DFT results

Q: What does DFT (LDA) give for Ni3GaBi (P-6m2)?
A: The lowest Γ-point phonon frequency excluding acoustic modes (imaginary reported as negative) is 56.50 1/cm.

Q: What does DFT (PBEsol) give for Pb2HgTeO6 (Fm-3m)?
A: The calculated bandgap energy is 0.00 eV.

Task: estimate the DFT (PBEsol) result for Mn3Ge (manganese germanide) (Pm-3n).
Answer: length of lattice vector a 4.470 angstrom, D_calc 8.827 g/cc, mean NN distance 2.301 angstrom, minimum first-shell distance around Mn 2.235 angstrom and largest Mn–ligand distance in the first coordination shell 2.737 angstrom

Task: estimate the DFT (PBEsol) result for AlB2-type VB2 (P6/mmm) (+1.6% uniaxial strain along [1-100], other dimensions held).
Answer: lowest Γ-point phonon frequency excluding acoustic modes (imaginary reported as negative) 462.4 1/cm

Q: What does DFT (PBE) give for ordered Sc0.5In0.5N (R-3m) (-1% equibiaxial strain in (0001))?
A: The volume per atom is 12.1 Å^3/atom.

Task: estimate the DFT (PBEsol) result for HfZr2NbSi4 (hafnium zirconium niobium silicide) (Pmm2).
Answer: volume per atom 16.9 Å^3/atom

Q: What does SevenNet-0 (machine-learned potential) give for NaH6SeO6F (R3)?
A: The lowest Γ-point phonon frequency excluding acoustic modes (imaginary reported as negative) is 127.3 1/cm.

Task: estimate the GW (G0W0@PBE) result for ScGe2SbSe5 (P3m1).
Answer: calculated lowest direct band-gap energy E_dir 0.921 eV

Q: What does DFT (PBE) give for PdAu (R-3m) (+2.4% uniaxial strain along [1-100])?
A: The mean ε_trans is -0.889 %.

Q: What does DFT (PBEsol) give for AlB2-type magnesium diboride?
A: The lowest Γ-point phonon frequency excluding acoustic modes (imaginary reported as negative) is 341.2 1/cm.

Q: What does r2SCAN0 give for ordered Mg0.5Cd0.5Se (R3m)?
A: The calculated bandgap energy is 3.45 eV.

Q: What does DFT (PBEsol) give for ordered Sc0.5Al0.5N (Pna2_1)?
A: The low-frequency dielectric constant is 13.7.

Task: estimate the DFT (PBE) result for Hf3MoN2 (hafnium molybdenum nitride) (Amm2) (+1.2% strain applied along the [001] axis).
Answer: largest Hf–ligand distance in the first coordination shell 2.243 angstrom and mean ε_trans -0.284 %

Task: estimate the GFN1-xTB (tight binding) result for lonsdaleite-type elemental tin.
Answer: compression modulus 58 GPa
When Sn (I41/amd) is measured, the bulk modulus is 53 GPa.

Task: estimate the DFT (PBE) result for tellurium (Pmma) (remark: doubtful).
Answer: average electron speed at the Fermi level 11.44 10⁵ m/s

Task: estimate the DFT (PBE) result for MgCdAl4O8 (F-43m).
Answer: formation energy -2.70 eV per atom

Task: estimate the CHGNet 0.3.0 (machine-learned potential) result for ordered Ga0.5Al0.5As0.5Sb0.5 (P3m1).
Answer: volume per atom 26.3 Å^3/atom

Q: What does r2SCAN+D3(BJ)-ATM give for ordered In0.75Ga0.25P0.25Sb0.75 (Pmm2) (+0.75% equibiaxial strain in (001)) (remark: doubtful: so small a gap may close between the k-points)?
A: The calculated bandgap energy is 0.06 eV.

Task: estimate the DFT (PBEsol) result for ordered In0.125Ga0.625Al0.25Sb (Cm).
Answer: formation energy -0.09 eV per atom

Task: estimate the DFT (PBE) result for Pt (Fm-3m) (+1.2% biaxial strain in the (111) plane).
Answer: DOS at EF 1.822 states/eV per atom and average electron speed at the Fermi level 4.305 10⁵ m/s

Q: What does DFT (LDA) give for Ge2SiN4 (Pm)?
A: The CBM effective mass is 0.35 m_0.

Task: estimate the DFT (PBE) result for LiBeAs (lithium beryllium arsenide) (P4/nmm) (+1% strain applied along the [100] axis).
Answer: hole eff. mass (directional harmonic avg.) 0.288 m_0

Q: What does RPBE give for HfMoN2 (hafnium molybdenum nitride) (P-6m2) (+1% equibiaxial strain in (11-20))?
A: The volume per atom is 11.2 Å^3/atom.

Task: estimate the DFT (LDA) result for RbCsTeI6 (F-43m) (remark: doubtful).
Answer: hole eff. mass (directional harmonic avg.) 0.692 m_0

Task: estimate the DFT (PBEsol) result for AgSrPO4 (Cmcm).
Answer: D_calc 4.959 g/cc, mean NN distance 1.792 angstrom, length of lattice vector a 5.906 angstrom, length of lattice vector b 9.409 angstrom, cell parameter along the c axis 7.002 angstrom and average distance from the Sr site to its 6 nearest neighbors 2.475 angstrom

Task: estimate the DFT (PBEsol) result for ordered WVSe1.5Te2.5 (P3m1) (ferromagnetic order) (remark: doubtful: it includes the strain energy of another functional's geometry).
Answer: formation energy -0.33 eV per atom

Task: estimate the DFT (r2SCAN) result for intermetallic Ag5CuSn2 (P2_1/m) (+1.2% strain applied along the [001] axis).
Answer: density of states within about 0.4 eV of the Fermi energy 0.244 states/eV per atom

Task: estimate the DFT (r2SCAN) result for ordered MgSn0.5Si0.5N2 (C2) (+2.4% equibiaxial strain in (001)).
Answer: largest Mg–ligand distance in the first coordination shell 2.158 angstrom and lattice strain perpendicular to the (001) planes -1.974 %

Q: What does PBE0@PBE give for zincblende gallium(III) phosphide (-2% strain applied along the [110] axis)?
A: The calculated lowest direct band-gap energy E_dir is 3.403 eV.
In experiments on unstrained GaP (F-43m), the smallest direct gap is 2.74 eV (gap at the Γ point).

Task: estimate the DFT (r2SCAN) result for RbThCuS3 (rubidium thorium copper sulfide) (Cmcm).
Answer: formation energy -1.72 eV per atom

Task: estimate the DFT (PBE) result for intermetallic ReRh3 (P6_3/mmc).
Answer: calculated bandgap energy 0.00 eV

Task: estimate the DFT (r2SCAN) result for ScTlS2 (scandium thallium sulfide) (P6_3/mmc).
Answer: length of lattice vector a 3.785 angstrom, cell parameter along the c axis 14.96 angstrom, D_calc 5.607 g/cc, mean NN distance 2.750 angstrom, minimum first-shell distance around Tl 3.192 angstrom and largest Tl–ligand distance in the first coordination shell 3.192 angstrom
Measurements on it find a = 3.761, c = 14.942 Å (powder).